At the r2SCAN level, FeO8Pt3 (P6_3mc, no. 186) shows a formation energy of -0.7 eV per atom. According to r2SCAN+rVV10, C30H26Co3O16 (P-1, no. 2) has a formation energy of -0.5 eV per atom. According to r2SCAN, InPd2Pt9 (P4/mmm, no. 123) has a formation energy of -0.2 eV per atom. According to r2SCAN+U, CeI6LiRb2 (Fm-3m, no. 225) has a formation energy of -1.6 eV per atom. According to r2SCAN+rVV10, AuBr4Pd (P-1, no. 2) has a formation energy of -0.2 eV per atom. According to r2SCAN+U, Cl9Cr2LiTl3 (P-3m1, no. 164) has a formation energy of -1.4 eV per atom. According to r2SCAN+U+rVV10, Br6Fe2I2Li (P-1, no. 2) has a formation energy of -0.7 eV per atom. According to r2SCAN+rVV10, F9O2RbRe2 (P2/c, no. 13) has a formation energy of -2.5 eV per atom. At the r2SCAN+rVV10 level, RbInGa2Br8 (P-3) shows a formation energy of -1.1 eV per atom. At the r2SCAN level, Fe5Ir7 (Cmmm) shows a formation energy of -0.1 eV per atom. According to r2SCAN, HfSb (P213) has a formation energy of -0.6 eV per atom. According to r2SCAN, Ba3Co4Sn16 (I4/mmm, no. 139) has a formation energy of -0.2 eV per atom. At the r2SCAN+rVV10 level, I10RuY6 (P-1, no. 2) shows a formation energy of -1.4 eV per atom. According to r2SCAN+U+rVV10, Cl3CrFTl2 (Cmmm, no. 65) has a formation energy of -1.6 eV per atom. At the r2SCAN+U level, CuRu2O6 (C2) shows a formation energy of -1.0 eV per atom. According to r2SCAN+rVV10, Hf3MnTe8 (R-3m, no. 166) has a formation energy of -0.8 eV per atom. According to r2SCAN, Ca2K3O6Ru (C2/m, no. 12) has a formation energy of -2.1 eV per atom. At the r2SCAN level, Cu3NTi3 (Fd-3m, no. 227) shows a formation energy of -0.7 eV per atom. At the r2SCAN level, F5Na2Zn (Immm, no. 71) shows a formation energy of -2.5 eV per atom. At the r2SCAN level, HfPd (Pm-3m) shows a formation energy of -0.6 eV per atom. In experiments on HfPd (Cmcm), the formation enthalpy is -134.8 kJ/mol, or -0.6986 eV/atom (high-temperature mixing calorimetry at 1400 K). At the r2SCAN+U+rVV10 level, Br6Cl2MnPb3 (C2/m, no. 12) shows a formation energy of -1.1 eV per atom. At the r2SCAN level, AlCa2O6Ru (P4/mmm, no. 123) shows a formation energy of -2.5 eV per atom. At the r2SCAN level, tetragonal CuZr2 shows a formation energy of -0.1 eV per atom. In the lab, it shows a formation enthalpy of -33 kJ/mol (by calorimetry). According to r2SCAN, BiRu6Y12 (Im-3, no. 204) has a formation energy of -0.3 eV per atom.